Computed values

GePbSn₂ (space group Pmm2) was studied in SCAN, where its cell volume per atom equals 33.4 Å3/atom. Experimentally, TiO2 (P42/mnm) at ambient pressure has a volume of 10.40 Å³/atom (diffraction). pyrite-type TiO2 (space group Pa-3) (at 8 GPa) was studied in PBE, where its cell volume per atom equals 9.5 Å3/atom. Fe₂Y (space group P6₃/mmc) (spins ferromagnetic) was studied in PBE (remark: doubtful), where its cell volume per atom equals 16.3 Å3/atom. Al₂Co₃O₈V (space group R3̄m) was studied in PBE+U, where its cell volume per atom equals 10.2 Å3/atom. When AlRu (Pm-3m) is measured, the volume is 13.39 Å³/atom (diffraction). Within PET-OMat-S (machine-learned potential), B2 AlRu is found to have a cell volume per atom of 13.6 Å3/atom. CaFH (space group F4̄3m) was studied in r2SCAN, where its cell volume per atom equals 13.3 Å3/atom. Within PBEsol, Cd₃Cu (space group Pm3̄m) is found to have a cell volume per atom of 17.8 Å3/atom. Within PET-OMat-S (machine-learned potential), AsB₂In₂P₃ (space group Pmm2) is found to have a cell volume per atom of 18.7 Å3/atom. CoNiSn₄ (space group P4/mmm) was studied in MACE-MPA-0 (machine-learned potential), where its cell volume per atom equals 20.2 Å3/atom. Within TPSS, InN₂Y (space group R3m) is found to have a cell volume per atom of 17.2 Å3/atom. Within PET-OMAD-S (machine-learned potential), Sc2InN3 (space group P-3m1) is found to have a cell volume per atom of 11.6 Å3/atom. Fe3AlH (space group Pm-3m) was studied in PBEsol, where its cell volume per atom equals 9.6 Å3/atom. Within r2SCAN, Pd₄Y₃ (space group R3̄) (at 1 GPa) is found to have a cell volume per atom of 20.4 Å3/atom. Within r2SCAN, Al₈Co₄NiPt₂Ti (space group Imm2) (+3% biaxial strain in the (001) plane) is found to have a cell volume per atom of 13.3 Å3/atom. CoGe₄Ni (space group R3̄m) (-0.5% uniaxial strain along [0001]) was studied in PBEsol, where its cell volume per atom equals 14.8 Å3/atom. AlCu₆Ge (space group Pmm2) was studied in SevenNet-l3i5 (machine-learned potential), where its cell volume per atom equals 12.6 Å3/atom. Within PBEsol, ordered In₀.₅Ga₀.₅N (space group P4/mmm) is found to have a cell volume per atom of 11.2 Å3/atom. GeHfO3 (space group I4/m) was studied in PBEsol, where its cell volume per atom equals 15.4 Å3/atom. Within PBE, Ca6SiGeO2 (space group Imm2) (+1.6% uniaxial strain along [100]) is found to have a cell volume per atom of 21.5 Å3/atom. O₈Sn₃Ti (space group I4̄2m) was studied in PET-OMAD-S (machine-learned potential), where its cell volume per atom equals 11.0 Å3/atom. When AlF3 (R-3c) is measured, the volume is 10.92 Å³/atom (diffraction). rhombohedral AlF₃ was studied in PET-OMAD-S+D3(BJ) (machine-learned potential), where its cell volume per atom equals 10.8 Å3/atom. Cr₂N₅Nb₃ (space group P6̄m2) was studied in LDA, where its cell volume per atom equals 9.4 Å3/atom. Within SevenNet-l3i5 (machine-learned potential), LuNbO₄ (space group P4̄m2) is found to have a cell volume per atom of 11.3 Å3/atom. Within PET-OMat-S (machine-learned potential), ordered HgS₀.₈₇₅Se₀.₁₂₅ (space group P3m1) is found to have a cell volume per atom of 27.5 Å3/atom.